Simulation summary

crystal & space group & theory & formation energy per atom [eV/atom] & experiment \\
\hline
NaTl$_{2}$Bi & P4/mmm, no. 123 & DFT-r2SCAN & -0.2 & - \\
Fe$_{2}$Co$_{2}$RhIr$_{3}$ & P4/mmm, no. 123 & DFT-r2SCAN & -0.1 & - \\
RhCu$_{2}$ & I4/mmm, no. 139 & DFT-r2SCAN & 0.1 & - \\
ScTa$_{2}$B$_{6}$ & R$\bar{3}$m, no. 166 & DFT-PBE & -0.9 & - \\
LiNiAsO$_{4}$ & Imma, no. 74 & r2SCAN+U & -1.7 & - \\
CaOsSiO$_{5}$ & C2/c, no. 15 & DFT-r2SCAN & -2.4 & - \\
La$_{2}$SbI$_{2}$ & P$\bar{3}$m1, no. 164 & DFT-r2SCAN & -1.7 & - \\
Cs$_{2}$SrCaBi$_{2}$ & P2$_{1}$/m, no. 11 & DFT-r2SCAN & -0.9 & - \\
α-PbO2-type stannic oxide & Pbcn, no. 60 & DFT-HSE06 & -1.7 & SnO2 (rutile, P42/mnm): formation enthalpy = -2.006 eV/atom \\
Na$_{2}$GeSe$_{3}$ & C2/m, no. 12 & DFT-r2SCAN & -0.9 & - \\
F₆KTi₂ & P-1 & r2SCAN+U & -3.4 & - \\
NiFe2O4 & P-1 & r2SCAN+U & -1.6 & NiFe2O4 (Fd-3m): formation enthalpy = -1084 kJ/mol (298 K) \\
Sr6Ac2O9 & P-31m & DFT-r2SCAN & -3.1 & - \\
lanthanum oxyfluoride (LaOF) & P4/nmm, no. 129 & DFT-r2SCAN & -4.0 & LaOF (R-3m): formation enthalpy = -1211 kJ/mol (powder, 298 K, oxide melt drop solution calorimetry) \\
cubic perovskite potassium magnesium hydride & - & DFT-r2SCAN & -0.4 & - \\
BaCuGe & P6$_{3}$/mmc, no. 194 & DFT-r2SCAN & -0.4 & - \\
RbTiO$_{2}$ & I$\bar{4}$2d, no. 122 & DFT-r2SCAN & -2.5 & - \\
CaRu$_{2}$ & Fd$\bar{3}$m, no. 227 & DFT-r2SCAN & 0.1 & - \\
MoFeSi & Cmcm, no. 63 & DFT-PBE & -0.4 & - \\
Hf7Ge3O20 & C2/c & DFT-r2SCAN & -3.2 & - \\
GdPdIn & P$\bar{6}$2m, no. 189 & DFT-PBE & -0.8 & - \\
SrCO3 & R3m & DFT-r2SCAN & -2.4 & SrCO3 (strontianite, Pnma): formation enthalpy = -1218 kJ/mol (298 K) \\
bismuth(III) telluride (Bi$_{2}$Te$_{3}$) & P$\bar{3}$m1, no. 164 & r2SCAN+rVV10 & -0.3 & Bi2Te3 (R-3m): formation enthalpy = -79.21 kJ/mol (powder, 298 K, EMF of concentration cells) \\
CsKAgSb & Pnma, no. 62 & r2SCAN+rVV10 & -0.5 & - \\